Computed values

Compound & Symmetry & System & Theory & Remark & Result & measured \\
\hline
B1 indium nitride & - & - & PBE & - & lattice constant a 4.708 Å; density 8.198 g/cm³; mean distance to the nearest neighbour 2.354 Å; shortest distance from In to its first shell of neighbours 2.354 Å; longest distance from In to its first shell of neighbours 2.354 Å & InN (hexagonal, P63mc): density = 6.88 g/cm³ (298 K) \\
Al2GaN4Y & C2/m, monoclinic & ε_[100] = -1%, uniaxial & r2SCAN & - & lattice constant a 10.09 Å; lattice constant b 3.054 Å; lattice constant c 5.351 Å; density 5.484 g/cm³; mean distance to the nearest neighbour 2.048 Å; shortest distance from Al to its first shell of neighbours 1.971 Å & - \\
MgZn & Pm-3m, cubic & - & LDA & - & density of states within about 0.2 eV of the Fermi level 0.332 states/eV per atom; mean Fermi velocity 13.17 10⁵ m/s & - \\
As3Ga2In & P3m1, trigonal & - & PET-OMAD-S (machine-learned potential) & - & lowest optical phonon at the zone centre (negative if imaginary) 39.48 cm⁻¹ & - \\
Cd3S5SeZn3 & P3m1, trigonal & - & MACE-MPA-0 (machine-learned potential) & - & formation energy -0.68 eV/atom & - \\
GeSi3O8 & C2 & - & RPBE & doubtful: it includes the strain energy of another functional's geometry & formation energy -2.38 eV/atom & - \\
CdHgS2 & P3m1, trigonal & - & Stillinger-Weber (force field) & - & volume 25.0 Å³/atom & - \\
HgO2Sr & Pnma, orthorhombic & - & PBEsol & - & volume 15.6 Å³/atom & HgO2Sr (P3221): volume = 20.14 Å³/atom (diffraction) \\
Ga4Bi3P & P-43m & - & r2SCAN & doubtful & density of states within about 0.2 eV of the Fermi level 0.047 states/eV per atom & - \\
SnSi2O6 & C2/c & -1% biaxial strain in the (100) plane & GLLB-SC & - & calculated smallest direct gap 6.165 eV & - \\
ScGaAl2O6 & P-3m1 & on the lattice of ScInAl2O6 & HSE06 & - & calculated band gap 4.22 eV & - \\
Ag7In3 & P3m1, trigonal & biaxial ε_∥ = -2.25%, (0001) plane & PBE+D3(BJ) & - & lattice constant a 2.924 Å; lattice constant c 25.13 Å; density 9.816 g/cm³; mean distance to the nearest neighbour 2.902 Å; shortest distance from In to its first shell of neighbours 2.924 Å; longest distance from In to its first shell of neighbours 3.079 Å & - \\